Benchmark for quadruple perovskite LaCu3Fe4O12

Volume
- calculated, PBE: 9.86 Å³/atom
- calculated, PBE+U: 10.57 Å³/atom
- calculated, r2SCAN: 9.9 Å³/atom
- calculated, r2SCAN+U: 10.23 Å³/atom
- experiment: 10.21 Å³/atom (100 K, diffraction)

Bulk modulus
- calculated, r2SCAN+U: 206 GPa
- experiment: 133 GPa (volume against hydrostatic pressure)

Néel temperature
- calculated, r2SCAN: 566 K
- calculated, r2SCAN linear response, Monte Carlo: 566 K
- experiment: 360 K (A-site-ordered quadruple perovskite, coincides with Cu-Fe charge-transfer transition)